Crystal  Symmetry  Case  Functional  Atomic volume [Å³ per atom]  observed
L12 FeNi3  Pm-3m  uniaxial strain ε = +1% along [111]  MACE-MPA-0 (machine-learned potential)  11.2  unstrained FeNi3 (Pm-3m): volume 11.14 Å³/atom (diffraction)
Ta3Nb5N8  P3m1  +1% uniaxial strain along [0001]  PBEsol  10.7  -
Na2Li2OS  R-3m  -  PBE  16.8  -
ordered PbZr0.5Ti0.5O3  Pmm2  +1.6% equibiaxial strain in (001)  SevenNet-l3i5+D3(BJ) (machine-learned potential)  14.0  -
TaRu3  Pm-3m  uniaxial strain ε = +0.5% along [110]  LAK  15.2  -
TiTaO4  Pmn21  +1% equibiaxial strain in (100)  PBE  11.6  -
ordered Ba0.5Ca0.5TiO3  Fm-3m  -  PBEsol  12.0  -
hafnium(IV) silicate  Fmmm  +1.2% equibiaxial strain in (100)  MACE-MPA-0 (machine-learned potential)  24.2  unstrained HfSiO4 (I41/amd): volume 10.73 Å³/atom (diffraction)
Ta2WC3  C2/m  at a pressure of 15 GPa  PBEsol  10.3  -
MnFeB8  P2/m  uniaxial strain ε = -1% along [001]  PBE  7.2  -
zinc-blende ZnS  F-43m  +1.6% uniaxial strain along [001]  PET-OMAD-S (machine-learned potential)  19.3  unstrained ZnS (F-43m): volume 20.51 Å³/atom (diffraction)
Fe2Ni5  Immm  -  EAM (force field)  11.1  -
RuCo4Si10  C2/m  -  PET-OMat-S (machine-learned potential)  13.2  -
SnHf5N8  F-43m  -  PET-OMat-S (machine-learned potential)  13.4  -
Ag3CuIn8  C222  -  PET-MAD-S 1.6 (machine-learned potential)  21.8  -
Pb3Ti2O7  I4/mmm  -  PBEsol  13.1  -
InGa2P2As  Imm2  -  PET-MAD-S 1.6 (machine-learned potential)  22.8  -
Pt5Rh3  I4/mmm  +1% equibiaxial strain in (001)  PBEsol  14.6  -
MoCo9  P-6m2  -  PBEsol  10.9  -
aluminium nitride  F-43m  -  PET-OMAD-S+D3(BJ) (machine-learned potential)  10.3  AlN (P63mc): volume 10.43 Å³/atom (diffraction)
Y2Al3N5  I4/mmm  -  MACE-MPA-0 (machine-learned potential)  11.7  -
SrAl2HfO6  R32  at a pressure of 3 GPa  r2SCAN  10.0  -
SnSi2  I-4m2  -0.8% biaxial strain in the (110) plane  PBEsol  24.2  -
LiNiO6Cl  P312  +2% biaxial strain in the (11-20) plane  PBE  10.3  -
cubic gadolinium(III) oxide  -  -  PBE  16.0  volume 15.80 Å³/atom (293 K, diffraction)
TlBiSe2  R-3m  -  r2SCAN  30.2  -
Ga3AlO6  R3  +1.6% biaxial strain in the (0001) plane  r2SCAN  9.6  -
PbCaO2  Pmma  -  revPBE  17.0  -
ordered LiTa0.5Nb0.5O3  R-3  +1.2% equibiaxial strain in (0001)  PBE  11.0  -
NaBiSe2  R-3m  -  PBE  27.6  -
Sn2HfS6  P-3m1  -  PBE+D3(BJ)  22.2  -
Al3PAs2  I-4m2  uniaxial strain ε = -2.25% along [100]  PET-OMat-S (machine-learned potential)  22.3  -